Simulation summary

Q: What does DFT-r2SCAN give for ScRhCu2 in P42/mmc, no. 131?
A: The volume is 14.1 Å³ per atom.

Task: estimate the HSE06+D3 result for V3As2Se3 in P1, no. 1.
Answer: volume 19.2 Å³ per atom

Q: What does PBEsol+DMFT at 600 K with a fixed double counting, paramagnetic give for Mn4As3 in C2/m, no. 12?
A: The paramagnet's gap by DMFT is 0.0 eV, the largest instantaneous local moment along one axis by DMFT is 3.72 μB and the lasting local moment by DMFT is 3.56 μB.

Q: What does DFT-r2SCAN give for BaFeZnAs2 in P4/nmm, no. 129?
A: The computed band gap is 0.00 eV.

Q: What does r²SCAN+U give for NaV4O8 in Cm, no. 8?
A: The volume is 11.1 Å³ per atom.

Q: What does DFT-r2SCAN give for AlF3 (aluminium fluoride) in P41212, no. 92?
A: The volume is 12.4 Å³ per atom.
Experimentally, AlF3 (R-3c) has a volume of 10.90 Å³/atom (diffraction).

Q: What does r²SCAN+rVV10 give for InSnBSe5 in P-1, no. 2?
A: The formation energy is -0.30 eV per atom.

Task: estimate the r²SCAN+rVV10 result for BiCuVO6 in P-1, no. 2.
Answer: largest atomic moment 0.56 μB, magnetisation 0.00 T and lead of parallel spins over the best other order -10 meV per magnetic atom

Q: What does r²SCAN+rVV10 give for Be2SbO3F in R3?
A: The formation energy is -2.51 eV per atom.

Task: estimate the DFT-r2SCAN result for the (31-2) surface of Lu3MgZrN5 in Cm.
Answer: surface energy 1.27 J/m²

Q: What does r²SCAN+rVV10 give for Os2TiGe in Fm-3m, no. 225?
A: The bulk modulus is 286 GPa.

Task: estimate the DFT-HSE06 result for CoRhO3 in R3c, no. 161.
Answer: computed least direct gap 2.51 eV

Task: estimate the DFT-HSE06 result for KFeO2 (potassium ferrite) in P31c, no. 159.
Answer: computed band gap 3.58 eV

Task: estimate the DFT-r2SCAN result for NiGa in C2/m.
Answer: density 8.08 g/cm³, cohesive energy 4.11 eV/atom and states at Fermi level 0.394 per eV per atom

Q: What does DFT-HSE06 give for S (sulphur) in R-3, no. 148?
A: The computed band gap is 2.70 eV.
Experiment gives S (Fddd) a band gap of 2.65 eV (direct).

Q: What does DFT-r2SCAN give for TiRuO4 in I41/a, no. 88?
A: The formation energy is -2.21 eV per atom.